DFT results

r²SCAN+D4 gives an atomically thin sheet of CdCl₂ (R-3m) (layer count 2) a VBM depth below vacuum of 8.35 eV.
PBE+D3(BJ) predicts that the (11-20) surface plane of LiAlS₂ (R3m) (slab thickness = 7.6 Å) has a VBM depth below vacuum of 6.23 eV.
PBE+D3 gives the (110) surface plane of rock-salt BaTe (slab thickness = 12.5 Å) a VBM depth below vacuum of 3.24 eV. In the lab, BaTe (cubic, Fm-3m) shows an ionisation energy of 4.8 eV (298 K, photoelectric threshold).
HSE06@PBE predicts that the (110) surface plane of zinc-blende ZnS (F-43m) (slab thickness = 15.4 Å) has a VBM depth below vacuum of 6.90 eV. Experimentally, it has an ionisation energy of 7.5 eV ((110) face, photoemission).